{"formula": "LiTh2Ru3", "sg": "R-3m", "xc": "DFT (r2SCAN)", "energy of formation [eV per atom]": -0.18}
{"formula": "CaSnI4", "sg": "Pmma", "xc": "optB86b-vdW", "energy of formation [eV per atom]": -1.06}
{"formula": "NaAg3Te4", "sg": "Pnma", "xc": "r2SCAN+rVV10", "density [g/cm³]": 6.59, "energy above competing phases [meV/atom]": 37, "cohesive energy [eV/atom]": 2.82}
{"formula": "BH", "sg": "Fmmm", "xc": "linear response in r2SCAN", "electron-phonon coupling λ": 0.22}
{"formula": "KNaPb2", "sg": "R-3m", "xc": "r2SCAN+rVV10", "density [g/cm³]": 5.68, "energy above competing phases [meV/atom]": 81, "cohesive energy [eV/atom]": 2.28, "states at Fermi level [per eV per atom]": 0.15}
{"formula": "brannerite-type MgV2O6", "sg": "C2/m", "xc": "DFT (r2SCAN)", "net moment [μB per atom]": 0.00}
{"formula": "Pd2Cu3Zn4In", "sg": "Cmmm", "xc": "DFT (r2SCAN)", "energy of formation [eV per atom]": -0.25}
{"formula": "Th3As4", "sg": "I-43d", "case": "temperature: 600, bands: hse06, carriers: holes, doping: 19", "xc": "strained cells' levels (r2SCAN, without spin-orbit coupling)", "holes' deformation potential [eV]": 2.9}
{"formula": "cubic perovskite BaMoO3", "sg": "Pm-3m", "xc": "DFT (r2SCAN)", "least plasma energy over polarisations [eV]": 1.76, "share of sunlight that a flat surface absorbs [%]": 51, "plasmonic quality −ε1/ε2 at 633 nm": 1.04, "reflectance at 633 nm [%]": 61, "transmittance of daylight through a film 10 nm thick [%]": 75, "contrast of the reflectance between polarisations at 633 nm [points]": 11}
{"formula": "ReAlSi", "sg": "I4mm", "xc": "r2SCAN+rVV10", "energy of formation [eV per atom]": -0.51}
{"formula": "Te2O5", "sg": "P21", "xc": "DFT (r2SCAN)", "volume [Å³ per atom]": 14.2, "experiment": "volume 13.85 Å³/atom (diffraction)"}
{"formula": "LiAuSe", "sg": "Cmme", "xc": "hybrid DFT (HSE06)", "theoretical least direct gap [eV]": 2.65}
{"formula": "NaBa3Bi4O12", "sg": "Im-3m", "xc": "DFT (r2SCAN)", "density [g/cm³]": 7.55, "energy above competing phases [meV/atom]": 28, "cohesive energy [eV/atom]": 4.31, "states at Fermi level [per eV per atom]": 0.10}
{"formula": "SrUO4", "sg": "R-3m", "xc": "r2SCAN+rVV10", "theoretical least direct gap [eV]": 2.65}
{"formula": "ScSiH", "sg": "Cmcm", "xc": "DFT (r2SCAN)", "resistivity at 300 K [μΩ cm]": 19.3}
{"formula": "L-SbOF", "sg": "Pnma", "xc": "r2SCAN+rVV10", "volume [Å³ per atom]": 16.1, "experiment": "volume 16.62 Å³/atom (diffraction)"}
{"formula": "ordered InGa0.5Al0.5Se3", "sg": "Pm", "xc": "r2SCAN+rVV10", "net moment [μB per atom]": 0.00}
{"formula": "Li3WO4", "sg": "P-1", "xc": "DFT (r2SCAN)", "volume [Å³ per atom]": 9.0}
{"formula": "Ni3InAs", "sg": "P-6m2", "xc": "DFT (r2SCAN)", "density [g/cm³]": 8.64, "states at Fermi level [per eV per atom]": 0.59}
{"formula": "CdIn2Te4", "sg": "I4/m", "xc": "r2SCAN+rVV10", "lowest optical vibration at Γ [cm⁻¹]": 46, "top vibration frequency [cm⁻¹]": 192}
{"formula": "NbWO2Cl4", "sg": "Cm", "xc": "r2SCAN+rVV10", "spin polarisation of the current, negative for the minority spin [%]": 0.0, "root-mean-square Fermi velocity [10⁵ m/s]": 5.56, "lowest plasma frequency of any direction [eV]": 0.08, "resistivity times mean free path [10⁻¹⁶ Ω m²]": 39.2, "resistivity times mean free path, along the best axis [10⁻¹⁶ Ω m²]": 13.4, "highest plasma frequency [eV]": 4.62}
{"formula": "enargite-type Cu3PSe4", "xc": "DFT (r2SCAN)", "volume [Å³ per atom]": 20.4, "experiment": "volume 20.45 Å³/atom (diffraction)"}
{"formula": "Li2(NH3)CN2", "sg": "P1", "xc": "r2SCAN+rVV10", "net moment [μB per atom]": 0.00}
{"formula": "SiICl", "sg": "C2/m", "xc": "r2SCAN+rVV10 with independent particles and HSE06's gap", "electronic permittivity by independent particles": 4.23, "spread of the onset of absorption between polarisations [eV]": 2.15, "limiting solar efficiency of a film 500 nm thick [%]": 15.5, "absorption coefficient at 589 nm [per μm]": 0.00}